Computed values

1. CrGa2AlO6 [#146], neutral vacancy on the gallium sublattice (site 2 of 2), 40-atom simulation cell: r²SCAN+rVV10 calculated widest gap near the Fermi level 1.792 eV, calculated gap between filled and empty levels 0.052 eV
2. Ga4PAs3 [#8]: BEEF-vdW calculated widest gap near the Fermi level 0.762 eV, calculated gap between filled and empty levels 0.762 eV; vs lab value: Ga4PAs3 (alloy, F-43m): band gap = 1.72 eV (film, photoluminescence)
3. Cs4Cl3Br [#139], neutral chlorine-on-bromine antisite, 32-atom simulation cell: PBEsol calculated widest gap near the Fermi level 4.576 eV, calculated gap between filled and empty levels 4.576 eV
4. Hf2GeSiO8 [#35], niobium replacing hafnium (site 1 of 2), 1-in-8 replacement: HSE06 (remark: doubtful) calculated widest gap near the Fermi level 2.434 eV
5. SrLa2ZrO6 [#146], vanadium replacing zirconium, 1-in-4 replacement: HSE06 calculated widest gap near the Fermi level 2.881 eV, calculated gap between filled and empty levels 2.881 eV, net spin moment of the cell 1 μB, largest spin moment on one atom 0.847 μB
6. In7AlAs8 [#25], silicon replacing arsenic (site 5 of 6), dopant: Si, 6.25%: HSE06 calculated widest gap near the Fermi level 0.466 eV, calculated gap between filled and empty levels 0.000 eV
7. geikielite (MgTiO3) [R-3], Cu substituting for Ti, 25% Cu: PBEsol+SOC calculated widest gap near the Fermi level 2.213 eV, calculated gap between filled and empty levels 0.000 eV; vs lab value: undoped MgTiO3 (geikielite, R-3): band gap = 3.7 eV
8. Ga5Al3Sb8 [#6], boron replacing aluminum (site 2 of 2), 1-in-6 replacement: DD-r²SCANH calculated widest gap near the Fermi level 0.904 eV, calculated gap between filled and empty levels 0.904 eV